formula & symmetry & system & theory & remark & result & lab value \\
\hline
full-Heusler SnMnCu2 & - & FM configuration & TM & - & max. atomic spin moment m_s 3.656 μ_B & SnMnCu2 (Heusler, Fm-3m): ordered moment = 4.1 μB (for Mn) \\
antiperovskite SnCr3N & - & - & HSE12 & - & max. atomic spin moment m_s 2.822 μ_B & - \\
Fe3As2O8 & P-1 & - & SCAN+rVV10 & - & max. atomic spin moment m_s 3.661 μ_B & - \\
TiMnF6 & P-1 & (010) in-plane biaxial strain of -3%, no out-of-plane cell relaxation & HSE12s & - & max. atomic spin moment m_s 4.444 μ_B & - \\
CuYF6 & R-3m & - & HSE & - & max. atomic spin moment m_s 1.211 μ_B & - \\
Pb2FeTaO6 & P4/mmm & -2.4% biaxial strain in the (110) plane & LDA+U & not the ground state & max. atomic spin moment m_s 4.193 μ_B & unstrained Pb2FeTaO6 (alloy, R3m): ordered moment = 3.08 μB (for Fe, 10 K, neutron powder diffraction) \\
CrCs3O8 & I-42m & - & HSE & - & max. atomic spin moment m_s 1.480 μ_B; median photon energy of the optical transitions 11.59 eV & - \\
ReMoTiS6 & P3m1 & at 2 GPa & HISS & - & max. atomic spin moment m_s 0.623 μ_B & - \\
MnUBa2S6 & Fm-3m & uniaxial strain ∥ [110]: +1% & LDA+U & - & max. atomic spin moment m_s 4.116 μ_B & - \\
β-V2Mn2O7 & C2/m & (001) in-plane biaxial strain of -2.4%, no out-of-plane cell relaxation & r²SCAN+rVV10 & - & max. atomic spin moment m_s 4.009 μ_B & unstrained V2Mn2O7 (alpha, triclinic, P-1): ordered moment = 5.19 μB (single crystal, for Mn, 4 K, single-crystal neutron diffraction refinement) \\
PrSCl & P4/nmm & +2.4% shear strain between [110] and [001] & B3LYP & - & max. atomic spin moment m_s 1.912 μ_B & - \\
CrLiCs2H6 & P-3m1 & at the lattice parameters of Rb2LiCrH6 & mTASK & - & max. atomic spin moment m_s 3.277 μ_B & - \\
MnBaS2O8 & R-3 & - & GGA-PBEsol & - & max. atomic spin moment m_s 4.523 μ_B & - \\
C14H10Br4FeS9 & P-1 & at 4 GPa & rVV10 & - & max. atomic spin moment m_s 3.588 μ_B & - \\
NpBr3 & P63/m & +2.4% (0001) biaxial strain & HSE03 & - & max. atomic spin moment m_s 3.968 μ_B; strain energy E_s 2.766 meV per atom; avg. in-plane stress (+ = tension) 0.585 GPa & - \\
PrNi5 & P6/mmm & +2.4% biaxial strain in the (0001) plane, other dimensions held & PBEsol+SOC & doubtful & max. atomic spin moment m_s 1.708 μ_B & - \\